Simulation summary

B2 nickel monoaluminide | revPBE+D3 | C33 238 GPa | C44 145 GPa | C66 145 GPa; vs lab value: C44 = 113 GPa (β2 (CsCl type), single crystal, 298 K)
hcp Tc (space group P63/mmc) | r2SCAN0 | C33 644 GPa | C44 82.1 GPa | C66 173 GPa
cubic niobium nitride | SCAN | C33 716 GPa | C44 75.4 GPa | C66 75.4 GPa; vs lab value: C44 = 117 GPa (295 K, neutron scattering)
perovskite KMgF3 (space group Pm-3m) | r²SCAN | C33 155 GPa | C44 51.6 GPa | C66 51.6 GPa; vs lab value: C44 = 49.83 GPa
brownmillerite dicalcium ferrite | rVV10 | C33 190 GPa | C44 57.7 GPa | C66 54.8 GPa
skutterudite rhodium triantimonide | r2SCAN+rVV10 | C33 200 GPa | C44 53.1 GPa | C66 53.1 GPa
CoF2 (space group P42/mnm) | r2SCAN+U | C33 209 GPa | C44 38.8 GPa | C66 91.7 GPa
3C-silicon carbide | r2SCAN+rVV10 | C33 414 GPa | C44 262 GPa | C66 262 GPa; vs lab value: C44 = 256 GPa (cubic)
karrooite (MgTi2O5) (space group Cmcm) | revTPSS | C33 255 GPa | C44 78.5 GPa | C66 50.6 GPa
fayalite (iron orthosilicate) | r2SCAN0 | C33 288 GPa | C44 50.6 GPa | C66 29.3 GPa
spinel iron chromite | r2SCAN+rVV10 | C33 259 GPa | C44 79.2 GPa | C66 79.2 GPa; vs lab value: C44 = 116.7 GPa (chromite, single crystal, 298 K)
cubic Y2O3 (space group Ia-3) | r2SCAN+rVV10 | C33 225 GPa | C44 74.8 GPa | C66 74.8 GPa; vs lab value: C44 = 74.6 GPa (cubic)
tetragonal zircon bismuth vanadate | optB86b-vdW | C33 270 GPa | C44 35.2 GPa | C66 8.6 GPa
galaxite (manganese aluminate) | vdW-DF3-opt2 | C33 265 GPa | C44 92.0 GPa | C66 92.0 GPa; vs lab value: C44 = 124.9 GPa (single crystal, Brillouin scattering)
Hf2SnC MAX phase (space group P63/mmc) | PBE0 | C33 260 GPa | C44 105 GPa | C66 86.6 GPa
Bi12TiO20 (space group I23) | revPBE | C33 83.3 GPa | C44 10.2 GPa | C66 10.2 GPa; vs lab value: C44 = 25 GPa (295 K, piezoelectric resonance)